Q: What does r²SCAN give for the tetragonal PtGa₅ (310) surface (I4/mcm)?
A: The electron work function is 4.49 eV.

Task: estimate the Boltzmann equation in PET-MAD, on a structure that the potential relaxed and DFT didn't result for tetragonal ordered MgSe₀.₆S₀.₄ (I4/m) (temperature: 300).
Answer: Tr(κL)/3 at 300 K (BTE, ML interatomic potential) 3.95 W/m-K, maximum directional lattice thermal conductivity κ_lat at T = 300 K (BTE with MLIP force constants) 4.44 W/m-K, lowest directional lattice thermal conductivity at 300 K from the Boltzmann transport equation with a machine-learning interatomic potential 3.71 W/m-K, κph anisotropy ratio (max/min, 300 K, MLFF + BTE) 1.20, mean lattice contribution to the thermal conductivity at 300 K with all elements monoisotopic (Boltzmann equation, machine-learnt potential) 3.98 W/m-K and mode-averaged relative phonon linewidth ⟨Γ/ω⟩ (MLFF + BTE, 300 K) 3.47 %

Task: estimate the GGA-PBEsol result for Sc3O4 (Pm-3m).
Answer: net magnetization 0.00 μ_B/atom

Task: estimate the PBEsol, with HSE06's band energies result for trigonal BS (P3̄m1) (carriers: electrons).
Answer: acoustic-mode share of the resistance to electron transport, to the nearest 5 percent 45 % and DOS effective mass m*d of electrons with HSE06 band energies 2.68 m_0

Q: What does GGA-PBEsol give for LiWN2 (P63/mmc)?
A: The G is 85 GPa and the Young's modulus (Y) is 219 GPa.

Task: estimate the r²SCAN result for Hf4Ni4Ga2SbAs (I-42m).
Answer: formation energy -0.74 eV per atom

Q: What does r²SCAN give for monoclinic HfO₂ (C2/m)?
A: The electronic dielectric constant is 4.18, the lowest optical phonon frequency at Γ is 67 cm^-1 and the highest zone-centre phonon wavenumber with the longitudinal-optical (LO) correction is 794 cm^-1.
In experiments on HfO2 (phase not stated), the electronic permittivity is 4 (from refractive index squared).

Task: estimate the r2SCAN+rVV10 result for monoclinic SbAsSe₃ (C2).
Answer: G 13 GPa and Young's modulus (Y) 32 GPa

Task: estimate the r²SCAN result for hexagonal MnCoSi.
Answer: atomic volume 11.6 Å3/atom
In the lab, MnCoSi (Pnma) shows a volume of 12.27 Å³/atom (diffraction).

Task: estimate the r²SCAN result for orthorhombic LiTaO₃ (Pnna).
Answer: atomic volume 11.1 Å3/atom
In experiments on LiTaO3 (R3c), the volume is 10.56 Å³/atom (diffraction).

Task: estimate the phonons alone in PBEsol, at 300 K result for hexagonal ScTiB₄ (P6/mmm).
Answer: 300 K mean free path of conduction electrons 18.4 nm

Q: What does HSE give for rhombohedral Mg₃N₂ (R3̄c)?
A: The theoretical VBM–CBM gap is 2.31 eV.
When Mg3N2 (anti-bixbyite, Ia-3) is measured, the band gap is 2.8 eV.

Task: estimate the r²SCAN result for the (111) surface of MgPtH (P4/mmm).
Answer: electron work function 3.92 eV

Q: What does derived from AMSET without the carriers' screening of phonons (r2SCAN's bands fitted to HSE06's, with spin-orbit coupling), and from the phonons' Boltzmann equation (r2SCAN+rVV10) give for NiGeS (P213) (temperature: 600, bands: hse06, carriers: holes, doping: 19)?
A: The p-type zT_max at 600 K with κ_lat extrapolated from 300 K is 0.74.

Q: What does r²SCAN give for Li5MgAg5Sb4 (Pm)?
A: The calculated density is 6.09 g/cc, the cohesive energy of the solid is 2.64 eV per atom and the DOS at EF is 0.015 per eV per atom.

Task: estimate the strained cells' stresses (r2SCAN) result for monoclinic CdZn₂Sb₃ (P2₁/c) (temperature: 600, bands: hse06, carriers: holes, doping: 19).
Answer: P-wave modulus (AMSET input) 84 GPa

Task: estimate the r2SCAN+rVV10 result for rhombohedral GaGeAsTe (R3m).
Answer: calculated density 5.33 g/cc, signed distance to the hull of all other phases (positive above) 61 meV/atom and cohesive energy of the solid 3.36 eV per atom

Task: estimate the Meep, on r2SCAN with the gap of HSE06 result for orthorhombic ordered In₀.₈Ga₀.₂N (Pna2₁).
Answer: wire-grid polarizer extinction ratio at 193 nm 46.0 dB and pass-axis transmittance of the wire grid at 193 nm 27 %

Task: estimate the HSE06 with spin-orbit coupling where it matters, at 300 K result for cubic TaRhGe (F4̄3m).
Answer: electron density-of-states effective mass (HSE06) 0.70 m_0

Q: What does PBE0 give for tetragonal ordered Hf₀.₅Ti₀.₅O₂ (I4₁/amd)?
A: The theoretical VBM–CBM gap is 6.13 eV.
As measured, Hf0.5Ti0.5O2 (orthorhombic, Pbcn) has an optical gap of 3.42 eV (film, as deposited, indirect allowed transition, XPS Hf:Ti 0.48:0.52, optical absorption).

Task: estimate the r²SCAN result for tetragonal ZnSc₈Hf₄Zr₂N₁₅ (I4/m).
Answer: K0 235 GPa

Task: estimate the HSE result for orthorhombic BaZnOS (Cmcm).
Answer: net magnetization 0.00 μ_B/atom

Task: estimate the r2SCANh result for CaHg3Ti4O12 (R3) (remark: without LO-TO splitting).
Answer: highest-frequency Γ mode without LO–TO splitting 769 cm^-1

Q: What does r2SCAN+rVV10 give for rhombohedral ZnHfO₃ (R3̄c)?
A: The atomic volume is 11.7 Å3/atom.